AgF2 (Cmce, No. 64) / rVV10 / atomic volume: 14.4 Å³ per atom [experiment: AgF2 (Pbca): volume = 13.59 Å³/atom (diffraction)]